Simulation summary

CoHfSiH (space group P4/nmm, #129); r²SCAN; bulk modulus K: 186 GPa
ReV3 (space group Pm-3n, #223); GGA-PBE; volume: 13.9 Å³ per atom
SrCa2Cl6 (space group C2/c); r²SCAN; calculated density: 2.68 g cm⁻³; energy relative to competing phases: 36 meV/atom; cohesive energy: 4.27 eV atom⁻¹
Fe2Mn2WB5 (space group I41/a, #88); r²SCAN (remark: the magnetic order is undecided); magnetization M: 0.93 μB per atom
Ba(BF4)2 (space group C2/m); r²SCAN; calculated density: 3.72 g cm⁻³; energy relative to competing phases: -83 meV/atom; cohesive energy: 5.41 eV atom⁻¹
NiSr2O2Cl2 (space group I4/mmm, #139); r²SCAN; volume: 17.6 Å³ per atom
Os2Ca (space group P63/mmc, #194); r²SCAN; magnetization M: 0.00 μB per atom
Sn2ZnMgK4 (space group Pmma, #51); r²SCAN; magnetization M: 0.00 μB per atom
Nb2TaLiN4 (space group Pnnm, #58); r²SCAN; calculated density: 8.79 g cm⁻³; cohesive energy: 6.57 eV atom⁻¹; density of states at the Fermi level: 0.037 per eV per atom
CrLiBO4 (space group I-4, #82); GGA-PBE; highest magnetic moment on any atom: 1.48 Bohr magnetons; J_s: 0.00 T; E(lowest non-FM order) − E(FM): -1 meV per magnetic atom
calcium amide (space group I41/amd, #141); r2SCAN+rVV10; calculated density: 1.79 g cm⁻³; energy relative to competing phases: -80 meV/atom; cohesive energy: 3.72 eV atom⁻¹; vs experiment: density = 1.74 g/cm³ (anatase type, pycnometry)
β-cupric pyrophosphate (space group C2/m, #12), compare: mixture; PBEsol against the same mixture; PBEsol energy relative to the mixture of competing phases: -11 meV/atom
NaBa2VO4(O2) (space group I4/mcm); HSE06; calculated direct band gap: 3.68 eV
FePt2Zn (space group I4/mmm); r²SCAN; highest magnetic moment on any atom: 3.44 Bohr magnetons; J_s: 0.82 T; unsigned degree of spin polarisation at E_F: 7 %; E(lowest non-FM order) − E(FM): 101 meV per magnetic atom
BaH3N (space group P21/m, #11); r²SCAN; volume: 12.6 Å³ per atom
MoTa2B4 (space group Imm2, #44); r²SCAN; heat of formation: -0.72 eV atom⁻¹
WTiBaN4 (space group I-4, #82); HSE06; volume: 19.4 Å³ per atom
La2PoI2 (space group R-3m, #166); r2SCAN+rVV10; single-layer E_vac − E_VBM (E_vac − E_F for a metal): 3.65 eV; vacuum level offset ΔE_vac between the two sides of an isolated layer: 0.00 eV; calculated bulk-to-monolayer band-gap widening: 0.00 eV; net magnetic moment per unit area of a freestanding monolayer: 0 μB per nm²; exfoliation energy per unit area: 12.7 meV/Å^2
ScLiRb2Sb2 (space group P-4m2, #115); r²SCAN; volume: 34.0 Å³ per atom
Li3Ni3FeO8 (space group C2/m); r2SCAN+U; volume: 9.1 Å³ per atom
Hg2LiCsBr6 (space group P-1, #2); r2SCAN+rVV10; magnetization M: 0.00 μB per atom
AgRbSe (space group P63/mmc, #194); HSE06; calculated direct band gap: 1.13 eV
NaV3B2O12C2 (space group P-1, #2); r²SCAN; E(lowest non-FM order) − E(FM): 5 meV per magnetic atom
Li8MgAs (space group P63mc); GGA-PBE; magnetization M: 0.00 μB per atom
SnMgP2 (space group P41212, #92); HSE06; calculated direct band gap: 2.13 eV
PtZnF6 (space group R-3, #148); r²SCAN; volume: 12.3 Å³ per atom; vs experiment: volume = 12.37 Å³/atom (diffraction)
Sr2H3Cl (space group P-3m1, #164); r2SCAN+rVV10; calculated bandgap: 2.43 eV
FeCrYSi2 (space group I-4m2, #119), double counting: fixed, kelvin: 600; PBEsol+DMFT at 600 K with a fixed double counting, paramagnetic; DMFT gap in the paramagnetic phase: 0.0 eV; long-lived local magnetic moment (DMFT): 2.1 Bohr magnetons; instantaneous local moment from dynamical mean-field theory: 2.81 Bohr magnetons
Pd3Cs2Se5 (space group P-6m2, #187); HSEsol; calculated direct band gap: 1.31 eV; calculated density: 5.51 g cm⁻³; energy relative to competing phases: 75 meV/atom
TiNiSi-type NiMnGe; r²SCAN; bulk modulus K: 119 GPa
Rb2SrF4 (space group Cmce); r²SCAN; calculated direct band gap: 6.38 eV
Eu2NaSbO6 (space group R3, #146); r²SCAN; calculated direct band gap: 0.26 eV